crystal	symmetry	system	theory	remark	result	measured
Pt3 Se5 Te1	P31m, No. 157	-	rev-vdW-DF2	without LO-TO splitting	highest zone-center phonon frequency 202 cm-1	-
L12 Fe₃Ga	-	-2.4% uniaxial strain along [001], other dimensions held	LAK	-	density of states within about 0.2 eV of the Fermi level 0.434 states/eV per atom; mean Fermi velocity 4.178 10⁵ m/s; spin polarisation near the Fermi level -21.24 %; largest spin moment on one atom 2.659 μB	unstrained Fe3Ga (Fm-3m): ordered moment = 1.7 μB (for Fe)
RbSn2AsBr2	P-6m2	-	GGA-PBEsol	-	lowest optical phonon at the zone centre (negative if imaginary) 43.38 cm⁻¹	-
ordered In₀.₅Al₁.₅O₃	Cm, No. 8	-1.5% biaxial strain in the (100) plane	WC	-	mean electron effective mass 0.35 m_e	-
cubic SrSnO3	Pm-3m	-	LDA	-	volume 13.2 Å³/atom	SrSnO3 (Pnma): volume = 13.13 Å³/atom (diffraction)
zinc-blende GaP	F-43m	-	GGA-PBE	-	energy relative to the Pa-3 structure -164.0 meV/atom	-
Al1 Ga1 Lu2 O6	Cm, No. 8	-	GGA-PBE	-	calculated smallest direct gap 3.352 eV	-
C1 Ge3 Si3 Sn1	Cm, No. 8	-1.5% biaxial strain in the (010) plane	GFN1-xTB (tight binding)	-	density of states within about 0.2 eV of the Fermi level 0.118 states/eV per atom; energy relative to the unstrained cell 4.385 meV/atom; mean in-plane stress, positive in tension -2.335 GPa	-